First-principles data

When ZrSiC₂ (P6₃mc, no. 186) is calculated with DFT (PBEsol) (remark: doubtful), the ε_∞ (isotropic average) is 14.55 and the long-wavelength refractive index n_∞ averaged over polarisation directions is 3.815.
We ran DFT (PBEsol) on Sr4Sb2O (I4mm) (remark: doubtful) and found that its ε_∞ (isotropic average) is 9.643 and its long-wavelength refractive index n_∞ averaged over polarisation directions is 3.105.
We ran DFT (PBEsol) on intermetallic Zr₂Pt₂GaBi (I4̄2d, no. 122) (remark: doubtful) and found that its ε_∞ (isotropic average) is 19.44 and its long-wavelength refractive index n_∞ averaged over polarisation directions is 4.409.
We ran DFT (PBEsol) on the scandium yttrium selenide ScYSe₃ (P2₁/m, no. 11) (remark: doubtful) and found that its ε_∞ (isotropic average) is 8.610 and its long-wavelength refractive index n_∞ averaged over polarisation directions is 2.934.
We ran r2SCAN meta-GGA on ordered Mg₀.₆Hg₀.₄S₀.₂Te₀.₈ (R3m, no. 160) (remark: doubtful) and found that its ε_∞ (isotropic average) is 7.149 and its long-wavelength refractive index n_∞ averaged over polarisation directions is 2.674.
When potassium trisulfide (Cmc2₁, no. 36) (+2.4% uniaxial strain along [100]) is calculated with DFT (PBEsol) (remark: doubtful), the ε_∞ (isotropic average) is 4.305 and the long-wavelength refractive index n_∞ averaged over polarisation directions is 2.075.
When ordered ZnS₀.₂₅Se₀.₅Te₀.₂₅ (I4̄2m, no. 121) is calculated with DFT (PBEsol) (remark: doubtful), the ε_∞ (isotropic average) is 7.567 and the long-wavelength refractive index n_∞ averaged over polarisation directions is 2.751.
We ran AK13 on tetragonal BaTiO3 (P4mm) and found that its ε_∞ (isotropic average) is 5.473, its long-wavelength refractive index n_∞ averaged over polarisation directions is 2.339 and its birefringence (n_e − n_o) is -0.188. When BaTiO3 (P4mm) is measured, the electronic permittivity is 5.8 (from n squared), the refractive index is 2.4 (perovskite) and the size of the birefringence is 0.055 (tetragonal, single crystal, at 589 nm, 298 K).
We ran DFT (PBEsol) on rock-salt KCl (Fm-3m) and found that its ε_∞ (isotropic average) is 2.385, its long-wavelength refractive index n_∞ averaged over polarisation directions is 1.544 and its birefringence (n_e − n_o) is 0.000. Measurements on it find an electronic permittivity of 2.19 and a refractive index of 1.46 (at 10600 nm).
We ran r2SCAN meta-GGA on cesium hexafluorostannate (Fm3̄m, no. 225) and found that its ε_∞ (isotropic average) is 2.037, its long-wavelength refractive index n_∞ averaged over polarisation directions is 1.427 and its birefringence (n_e − n_o) is 0.000.
We ran DFT (PBEsol) on the rubidium telluride RbTe (Pbam, no. 55) (+2.4% uniaxial strain along [100]) (remark: doubtful) and found that its ε_∞ (isotropic average) is 6.575 and its long-wavelength refractive index n_∞ averaged over polarisation directions is 2.564.
When Cd3ZnTe4 (P-43m) is calculated with DFT (PBEsol) (remark: doubtful), the ε_∞ (isotropic average) is 9.554 and the long-wavelength refractive index n_∞ averaged over polarisation directions is 3.091.
We ran DFT-LDA on the potassium barium phosphide KBaP (F4̄3m, no. 216) (remark: doubtful) and found that its ε_∞ (isotropic average) is 6.391 and its long-wavelength refractive index n_∞ averaged over polarisation directions is 2.528.
We ran DFT (PBEsol) on LiGeBiSe₃ (P3m1, no. 156) (remark: doubtful) and found that its ε_∞ (isotropic average) is 17.52 and its long-wavelength refractive index n_∞ averaged over polarisation directions is 4.186.
We ran DFT (PBEsol) on the silver zinc scandium selenide AgZn₂ScSe₄ (Pm, no. 6) (remark: doubtful) and found that its ε_∞ (isotropic average) is 7.675 and its long-wavelength refractive index n_∞ averaged over polarisation directions is 2.770.
When the potassium aluminum phosphide K₃AlP₂ (C2/c, no. 15) is calculated with DFT (PBEsol) (remark: doubtful), the ε_∞ (isotropic average) is 4.415 and the long-wavelength refractive index n_∞ averaged over polarisation directions is 2.101.
We ran r2SCAN meta-GGA on K₇Au₅Sb₄O₁₆ (P2, no. 3) and found that its ε_∞ (isotropic average) is 4.131 and its long-wavelength refractive index n_∞ averaged over polarisation directions is 2.033.
When the mercury lead sulfide HgPbS₂ (P4̄m2, no. 115) is calculated with DFT (PBEsol) (remark: doubtful), the ε_∞ (isotropic average) is 8.587 and the long-wavelength refractive index n_∞ averaged over polarisation directions is 2.930.
We ran DFT (PBEsol) on MgPbSSe (R3m, no. 160) (+1.2% uniaxial strain along [0001]) (remark: doubtful) and found that its ε_∞ (isotropic average) is 10.09 and its long-wavelength refractive index n_∞ averaged over polarisation directions is 3.176.
When ordered Hf₀.₇₅Zr₀.₂₅O₂ (I4̄2m, no. 121) (+2% biaxial strain in the (001) plane) is calculated with DFT (PBEsol), the ε_∞ (isotropic average) is 5.309, the long-wavelength refractive index n_∞ averaged over polarisation directions is 2.304 and the birefringence (n_e − n_o) is -0.162.
When Rb2ZnSnTe4 (I-42m) is calculated with AK13, the ε_∞ (isotropic average) is 5.910 and the long-wavelength refractive index n_∞ averaged over polarisation directions is 2.431.
When Ca2Zn2S3Se (P3m1) is calculated with DFT (PBEsol), the ε_∞ (isotropic average) is 5.272 and the long-wavelength refractive index n_∞ averaged over polarisation directions is 2.296.
When NaAg₂PS₄ (I4̄2m, no. 121) is calculated with DFT (PBEsol), the ε_∞ (isotropic average) is 6.175 and the long-wavelength refractive index n_∞ averaged over polarisation directions is 2.485.
When the magnesium tin telluride Mg₂SnTe₄ (I4̄2m, no. 121) is calculated with DFT (PBEsol) (remark: doubtful), the ε_∞ (isotropic average) is 8.336 and the long-wavelength refractive index n_∞ averaged over polarisation directions is 2.887.
When YbHOSe (P2₁/m, no. 11) is calculated with EV93, the ε_∞ (isotropic average) is 5.139 and the long-wavelength refractive index n_∞ averaged over polarisation directions is 2.267.
When Cs₂PoI₆ (Fm3̄m, no. 225) is calculated with r2SCAN meta-GGA, the ε_∞ (isotropic average) is 4.490, the long-wavelength refractive index n_∞ averaged over polarisation directions is 2.119 and the birefringence (n_e − n_o) is 0.000.
When ordered Cs₁.₅K₀.₅PdH₂ (Amm2, no. 38) is calculated with DFT (PBEsol) (remark: doubtful), the ε_∞ (isotropic average) is 5.367 and the long-wavelength refractive index n_∞ averaged over polarisation directions is 2.317.
We ran DFT (PBEsol) on Zn3SeTe2 (I-4m2) (remark: doubtful) and found that its ε_∞ (isotropic average) is 8.772 and its long-wavelength refractive index n_∞ averaged over polarisation directions is 2.962.
We ran DFT (PBEsol) on KSrP (P4/nmm) (remark: doubtful) and found that its ε_∞ (isotropic average) is 5.798 and its long-wavelength refractive index n_∞ averaged over polarisation directions is 2.408.
We ran HLE16 on Tl2CdZnF6 (Fm-3m) and found that its ε_∞ (isotropic average) is 2.523, its long-wavelength refractive index n_∞ averaged over polarisation directions is 1.588 and its birefringence (n_e − n_o) is 0.000.
We ran DFT (PBEsol) on Ag₂SbOF₅ (Imm2, no. 44) (remark: doubtful) and found that its ε_∞ (isotropic average) is 2.644 and its long-wavelength refractive index n_∞ averaged over polarisation directions is 1.626.
When the potassium beryllium arsenide KBe₄As₃ (P4/mmm, no. 123) is calculated with DFT (PBEsol) (remark: doubtful), the ε_∞ (isotropic average) is 9.246 and the long-wavelength refractive index n_∞ averaged over polarisation directions is 3.041.